With HSE06, we obtain for NbO10V3 (space group P-4m2) an electronic permittivity of 4.78, a refractive index of 2.19, a birefringence of 0.543, a reflectance below the gap of 0.139 and an electronic polarisability of 23.9 Å³ per formula unit. Calculations on iron chromium sulfide (space group C2/m) with HSE06 yield an electronic permittivity of 8.90, a refractive index of 2.98, a birefringence of 0.227, a reflectance below the gap of 0.248 and an electronic polarisability of 20.4 Å³ per formula unit. Experiment gives FeCr2S4 (cubic spinel, Fd-3m) an electronic permittivity of 11.5 (single crystal, fit to infrared reflectivity). Calculations on AgCa2S4Y (space group P2/m) with r2SCAN yield an electronic permittivity of 5.59, an ionic permittivity of 13.4, a refractive index of 2.36, a birefringence of 0.054, a reflectance below the gap of 0.164 and an electronic polarisability of 25.7 Å³ per formula unit. Calculations on MnH10C8O12 (space group P-1) with HSE06 yield an electronic permittivity of 2.85, a refractive index of 1.69, a birefringence of 0.406, a reflectance below the gap of 0.065 and an electronic polarisability of 26.0 Å³ per formula unit.